{"compound": "HfGeSi2O8", "space_group": "P3m1, No. 156", "system": "at 4.5 GPa", "method": "r2SCAN meta-GGA", "volume [A^3/atom]": 20.0}
{"compound": "AuCrSe2", "space_group": "P-3m1, No. 164", "method": "GGA-PBE", "volume [A^3/atom]": 20.0}
{"compound": "fcc Ag", "method": "SCC-DFTB (tight binding)", "volume [A^3/atom]": 19.3, "measured": "volume = 16.87 Å³/atom (diffraction)"}
{"compound": "NaCrSe2", "space_group": "R-3m, No. 166", "system": "-0.75% uniaxial strain parallel to [1-100]", "method": "MACE-MPA-0 (machine-learned potential)", "volume [A^3/atom]": 21.2, "measured": "unstrained NaCrSe2 (R-3m): volume = 20.50 Å³/atom (300 K, diffraction)"}
{"compound": "Nb3TaO8", "space_group": "C222", "system": "+1% biaxial strain in the (100) plane", "method": "GGA-PBEsol", "volume [A^3/atom]": 11.9}
{"compound": "Ge2SiC", "space_group": "P-6m2", "method": "DFT-LDA", "volume [A^3/atom]": 20.1}
{"compound": "GeCO4", "space_group": "F-43m", "method": "LAK", "volume [A^3/atom]": 15.2}
{"compound": "In2GaAlO6", "space_group": "P-6m2, No. 187", "system": "-1% (0001) biaxial strain", "method": "r2SCAN meta-GGA", "volume [A^3/atom]": 11.1}